Computed values

| compound | space group | system | theory | result | lab value |
|---|---|---|---|---|---|
| Ga₇As₃Bi₄ | #160 | - | r2SCAN meta-GGA | density ρ 6.579 g cm⁻³; nearest-neighbor distance averaged over all atoms 2.579 Å; length of lattice vector a 4.286 Å; unit cell dimension c 73.72 Å; average nearest-neighbor distance at the 4-coordinate Ga site 2.630 Å | - |
| GaIn₄P₂As₃ | #160 | - | r2SCAN meta-GGA | density ρ 5.165 g cm⁻³; nearest-neighbor distance averaged over all atoms 2.537 Å; length of lattice vector a 4.199 Å; unit cell dimension c 51.52 Å; average nearest-neighbor distance at the 4-coordinate In site 2.593 Å | - |
| Ca₄BiTe₂Br | #3 | - | HSE06 hybrid DFT | density ρ 4.501 g cm⁻³; nearest-neighbor distance averaged over all atoms 3.137 Å; length of lattice vector a 7.816 Å; cell parameter along the b axis 9.019 Å; unit cell dimension c 7.831 Å; β angle of the conventional unit cell 109.7 ° | - |
| VNb5Sn2 | P-4m2 | - | r2SCAN meta-GGA | density ρ 8.631 g cm⁻³ | - |
| Nb₇Si | #139 | - | r2SCAN meta-GGA | density ρ 8.089 g cm⁻³; nearest-neighbor distance averaged over all atoms 2.819 Å; length of lattice vector a 4.641 Å; unit cell dimension c 12.93 Å; first-shell ⟨d⟩ at the Nb site 2.959 Å | - |
| B5P2AsSb2 | P1 | P1 order with 56% unlike pairs | HSE06 hybrid DFT | density ρ 5.067 g cm⁻³; nearest-neighbor distance averaged over all atoms 2.029 Å; length of lattice vector a 5.924 Å; cell parameter along the b axis 5.948 Å; unit cell dimension c 9.059 Å | - |
| Nb₂V₂Cr₆CoNi | #10 | - | r2SCAN meta-GGA | density ρ 7.799 g cm⁻³; nearest-neighbor distance averaged over all atoms 2.439 Å; length of lattice vector a 4.886 Å; cell parameter along the b axis 4.649 Å; unit cell dimension c 6.736 Å; β angle of the conventional unit cell 93.52 ° | - |
| Y₂Ta₂Rh₃ | #166 | - | r2SCAN meta-GGA | density ρ 9.591 g cm⁻³; nearest-neighbor distance averaged over all atoms 2.741 Å; length of lattice vector a 4.427 Å; unit cell dimension c 25.97 Å; average nearest-neighbor distance at the 7-coordinate Ta site 2.676 Å | - |
| SrAgTeF | #129 | - | DFT (PBEsol) | density ρ 6.500 g cm⁻³; nearest-neighbor distance averaged over all atoms 2.682 Å; length of lattice vector a 4.297 Å; unit cell dimension c 9.465 Å; average nearest-neighbor distance at the 4-coordinate Sr site 2.514 Å | a = 4.34 Å |
| OsInO₄ | #14 | - | r2SCAN meta-GGA | density ρ 8.538 g cm⁻³; nearest-neighbor distance averaged over all atoms 1.982 Å; length of lattice vector a 5.742 Å; cell parameter along the b axis 4.732 Å; unit cell dimension c 5.635 Å; β angle of the conventional unit cell 110.3 ° | - |
| Bi₂AsSe₂ | #12 | - | r2SCAN+D3(BJ) | density ρ 7.796 g cm⁻³; nearest-neighbor distance averaged over all atoms 2.660 Å; length of lattice vector a 11.11 Å; cell parameter along the b axis 4.137 Å; unit cell dimension c 13.07 Å; β angle of the conventional unit cell 112.7 ° | - |
| K₄LiCuAsBi | #8 | - | HSE06 hybrid DFT | density ρ 3.255 g cm⁻³; nearest-neighbor distance averaged over all atoms 2.946 Å; length of lattice vector a 8.154 Å; cell parameter along the b axis 10.41 Å; unit cell dimension c 6.142 Å; β angle of the conventional unit cell 91.97 ° | - |
| WTi5Al2 | P-4m2 | - | r2SCAN meta-GGA | density ρ 6.072 g cm⁻³; nearest-neighbor distance averaged over all atoms 2.582 Å; length of lattice vector a 5.058 Å; unit cell dimension c 5.100 Å; average nearest-neighbor distance at the 14-coordinate Ti site 2.952 Å | - |
| NiS₂ (nickel disulfide) | #186 | - | r2SCAN+D3(BJ) | density ρ 4.219 g cm⁻³; nearest-neighbor distance averaged over all atoms 2.245 Å; length of lattice vector a 3.323 Å; unit cell dimension c 10.11 Å; average nearest-neighbor distance at the 3-coordinate S site 2.246 Å | NiS2 (vaesite, Pa-3): density = 4.435 g/cm³ (298 K, X-ray cell volume) |
| double perovskite Ba2MgWO6 | Fm-3m | - | DFT (PBEsol) | density ρ 7.311 g cm⁻³; nearest-neighbor distance averaged over all atoms 2.135 Å; length of lattice vector a 8.072 Å; average nearest-neighbor distance at the 6-coordinate Mg site 2.102 Å | a = 8.101 Å (single crystal, 100 K, single-crystal X-ray diffraction) |
| HfTa₃Nb₂Ru₆ | #99 | - | r2SCAN meta-GGA | density ρ 13.10 g cm⁻³; nearest-neighbor distance averaged over all atoms 2.711 Å; length of lattice vector a 3.095 Å; unit cell dimension c 20.03 Å; average nearest-neighbor distance at the 8-coordinate Hf site 2.772 Å | - |